## Zn3SiSe2F6 (space group P-3m1)
SevenNet-l3i5+D3(BJ) (machine-learned potential) results
ΔE<sub>f</sub>: -1.87 eV per atom

## CePtIn<sub>2</sub> (space group Cmcm)
PET-OMat-S (machine-learned potential) results
ΔE<sub>f</sub>: -0.68 eV per atom

## Sc<sub>4</sub>Bi<sub>3</sub>Te (space group Cmmm)
DFT (PBEsol) results
ΔE<sub>f</sub>: -0.87 eV per atom

## SiCl<sub>4</sub> (space group I-43m), external pressure of 1 GPa
MN15-L results
directionally averaged hole effective mass (harmonic mean): 1.872 m_0

## NbSn<sub>2</sub>S<sub>2</sub>Se<sub>4</sub> (space group P3m1)
r2SCAN+rVV10 results
calculated bandgap: 0.00 eV

## β-Ga<sub>2</sub>Se<sub>3</sub> (space group Cc)
hybrid DFT (HSE06) results
lattice constant a: 6.736 Å
lattice parameter b: 11.85 Å
unit-cell parameter c: 6.699 Å
density: 4.931 g cm⁻³
mean nearest-neighbour distance: 2.385 Å
angle β between the conventional lattice vectors a and c: 108.6 degrees
measured: a = 6.661, b = 11.652, c = 6.649 Å (X-ray powder diffraction, on the paper's own axes)

## Ag<sub>2</sub>AlFeCl<sub>6</sub>I<sub>2</sub> (space group P1), FM state
hybrid DFT (HSE06) results
net magnetic moment μ: 0.42 μ_B/atom

## Hf<sub>2</sub>NbIn (space group Cmcm)
DFT (PBEsol) results
min. optical phonon freq. at Γ (imag. as negative): 63.01 cm^-1